DFT results

Calculations on NdIrAuSi3 [P-6m2, hexagonal] with DFT-PBE yield an electronic density of states near the Fermi level (within about 0.2 eV) of 1.068 states/eV per atom, a DOS spin polarization near EF of 61.13 % and a highest spin moment of any atom of 3.099 μ_B.
With DFT-r2SCAN, we obtain for BaTiTe3 [P6_3/mmc, hexagonal] (+1% biaxial strain parallel to (0001)) a length of lattice vector a of 7.765 angstrom, a lattice parameter c of 6.333 angstrom, a mass density of 5.705 g/cm³, a ⟨dNN⟩ of 2.995 angstrom, a shortest Te–neighbor distance in the first coordination shell of 2.781 angstrom and a maximum first-shell bond length around tellurium of 2.781 angstrom.
With MACE-MPA-0 (machine-learned potential), we obtain for Mg2CdZnO4 [P4/mmm, tetragonal] (+1% biaxial strain parallel to (110)) a lowest zone-center optical phonon frequency (negative if imaginary) of 93.59 1/cm.
Calculations on Ga2AlAs3 [I-4m2, tetragonal] with DFT-PBE yield a calculated electronic band gap of 0.83 eV.
With WC, we obtain for Rb2TaNbO6 [Fm-3m] (remark: doubtful) a mh* (harmonic average over directions) of 1.424 m0.
With DFT-PBEsol, we obtain for Na2VMoO4 [C2/m, monoclinic] (remark: doubtful) a total magnetic moment per atom of 0.09 μB/atom.
With DFT-PBEsol, we obtain for SnSiGe2 [R3m, rhombohedral] a V/N of 24.8 Å³/atom.
Calculations on WMoRu5Ir [Amm2, orthorhombic] with DFT-r2SCAN yield a calculated electronic band gap of 0.00 eV.
With HSE06@PBE, we obtain for Mg4SeTe3 [P3m1, trigonal] (-0.5% biaxial strain parallel to (0001)) a calculated electronic band gap of 2.69 eV.
Calculations on a nanosheet of LaCBr with DFT-PBE yield an electronic density of states near the Fermi level (within about 0.2 eV) of 0.343 states/eV per atom.
With DFT (LDA), we obtain for GeSSe [P3m1, trigonal] a lowest zone-center optical phonon frequency (negative if imaginary) of 123.6 1/cm.
Calculations on Mn4HgPb [P-6m2, hexagonal] (-2.4% biaxial strain parallel to (10-10)) with SevenNet-0 (machine-learned potential) yield a V/N of 17.8 Å³/atom.
With DFT-PBE, we obtain for CsRbSn2Cl6 [P4/mmm, tetragonal] a formation enthalpy of -1.48 eV per atom.
Calculations on MgZn2O3 [P3m1, trigonal] (+1.5% biaxial strain parallel to (0001)) with DFT-PBE yield a length of lattice vector a of 3.320 angstrom, a lattice parameter c of 7.891 angstrom, a mass density of 4.477 g/cm³, a ⟨dNN⟩ of 2.004 angstrom, a shortest O–neighbor distance in the first coordination shell of 1.998 angstrom and a maximum first-shell bond length around oxygen of 2.024 angstrom.
Calculations on Zr2HfO6 [I4/mmm, tetragonal] (pressurized to 6 GPa) with BLYP yield a V/N of 11.1 Å³/atom.
In the lab, unstrained SiC (alpha, wurtzite, P63mc) shows a hole mass of 1 m_e (300 K). With GFN1-xTB (tight binding), we obtain for 24R-SiC [R3m] (+1.2% shear strain between [0001] and [1-100]) a mh* (harmonic average over directions) of 0.925 m0.
With rev-vdW-DF2, we obtain for B6N5P [P-62m] (at 4.5 GPa) a V/N of 9.1 Å³/atom.
Calculations on YScAl2N4 [Cmmm, orthorhombic] (pressurized to 16 GPa) with DFT-PBE yield a calculated direct band gap of 0.662 eV.
Calculations on In2GaNAs2 [P3m1] (at 4.5 GPa) with DFT-PBE yield an electronic density of states near the Fermi level (within about 0.2 eV) of 0.184 states/eV per atom.
When InN (P63mc) is measured, the nanoindentation hardness is 8.8 GPa (295 K, nanoindentation on the basal faces) and the Debye temperature is 660 K (wurtzite, calorimetric, calorimetry). When InN (P63mc) is measured, the C44 is 55 GPa (film, grazing-incidence inelastic x-ray scattering). With rev-vdW-DF2, we obtain for wurtzite InN [P63mc] an elastic stiffness c44 of 44.17 GPa, a Poisson's ratio νH in the Hill approximation of 0.320, a Vickers hardness HV from an empirical formula of 7.633 GPa, an aggregate compressional wave velocity VP of 5.373 km/s, a polycrystalline shear wave velocity of 2.763 km/s and a Debye temperature derived from elastic moduli of 364.4 K.
Calculations on AlBN2 [Pmc2_1, orthorhombic] (ε_[100] = +1%, uniaxial) with DFT (LDA) yield a strain energy per atom of 1.169 meV atom⁻¹ and a uniaxial tensile stress (negative in compression) of 4.734 GPa.
With DFT-PBE, we obtain for Hf3ZrCN3 [R3m, rhombohedral] an electronic density of states near the Fermi level (within about 0.2 eV) of 0.291 states/eV per atom.
Calculations on Au4InP [F-43m] with DFT-PBEsol yield a formation enthalpy of 0.23 eV per atom.
Calculations on PtGe2 (platinum digermanide) [Cmce, orthorhombic] with DFT-r2SCAN yield an electronic density of states near the Fermi level (within about 0.4 eV) of 0.296 states/eV per atom.
With DFT-PBEsol, we obtain for otavite (cadmium(II) carbonate) (ε_biax = +1.5% in the (10-10) plane, all other strains zero) a calculated direct band gap of 3.605 eV.
As measured, Ir2P (Fm-3m) has a volume of 14.19 Å³/atom (diffraction). With MACE-MPA-0 (machine-learned potential), we obtain for antifluorite diiridium phosphide a V/N of 14.2 Å³/atom.
Calculations on Hf2ZrS6 [R-3, rhombohedral] (+1% biaxial strain parallel to (0001)) with PBE+D3(BJ) yield a lowest zone-center optical phonon frequency (negative if imaginary) of 56.03 1/cm.
With WC, we obtain for PdCo3 [R-3m, rhombohedral] an electronic density of states near the Fermi level (within about 0.2 eV) of 1.104 states/eV per atom, a ⟨vF⟩ of 2.951 10⁵ m/s, a DOS spin polarization near EF of -71.38 % and a highest spin moment of any atom of 1.753 μ_B.
With AM05, we obtain for HfTi7Si8 [Fmmm] (+3% biaxial strain in the (100) plane) an electronic density of states near the Fermi level (within about 0.4 eV) of 0.635 states/eV per atom.
With r²SCAN+D3(BJ), we obtain for SnS2 [I-42d] a structural energy difference relative to the P63mc form of 100.3 meV atom⁻¹.
Calculations on TiTaAg2 [P4/mmm, tetragonal] with DFT-PBE yield a calculated electronic band gap of 0.00 eV.
With DFT-r2SCAN, we obtain for 2H-aluminium nitride (strained +2.4% in shear between [0001] and [11-20]) a ⟨dNN⟩ of 1.882 angstrom, a shortest Al–neighbor distance in the first coordination shell of 1.882 angstrom and a maximum first-shell bond length around aluminum of 1.899 angstrom.